Calculated properties

Nb-Mo compound Nb₂Mo₃ in R3̄m, no. 166, at 6 GPa
functional: TM
average volume per atom: 16.0 A^3/atom

Y-Sc-Cu-Ga compound YScCu₂Ga₂ in P3̄m1, no. 164
functional: r²SCAN
average volume per atom: 17.8 A^3/atom

ordered Zr₂Ge₀.₅Si₀.₅ in I422, no. 97, -4.5% biaxial strain in the (100) plane
functional: MS-B86bl
average volume per atom: 18.5 A^3/atom

Y-Ga-Ag compound Y₂GaAg in Fm3̄m, no. 225
functional: r²SCAN
average volume per atom: 23.4 A^3/atom

potassium yttrium indium bromide KYIn₂Br₆ in R3, no. 146
functional: PET-OMat-S (machine-learned potential)
average volume per atom: 39.9 A^3/atom

In₄NAs₃ in Amm2, no. 38, -1.5% biaxial strain in the (001) plane
functional: HSE06
average volume per atom: 24.4 A^3/atom

ordered In₀.₂₅Ga₀.₅Al₀.₂₅As in Amm2, no. 38
functional: LDA
average volume per atom: 23.5 A^3/atom

ordered TiS₀.₅SeTe₀.₅ in P3m1, no. 156
functional: LDA
average volume per atom: 20.6 A^3/atom

Cd-Y-Ag compound CdY₂Ag in P4/mmm, no. 123, -2.4% biaxial strain in the (001) plane
functional: mBEEF
average volume per atom: 24.7 A^3/atom

chalcopyrite BeSiN₂ in I4̄2d, no. 122, +0.75% biaxial strain in the (100) plane
functional: r²SCAN
average volume per atom: 8.4 A^3/atom
measured: unstrained BeSiN2 (Pna21): volume 8.36 Å³/atom (diffraction)

MoIr in P4/mmm
functional: AM05
average volume per atom: 14.4 A^3/atom
measured: MoIr (Pmma): volume 14.64 Å³/atom (diffraction)

Sr2ScSbO6 in C2/m
functional: r²SCAN
average volume per atom: 13.0 A^3/atom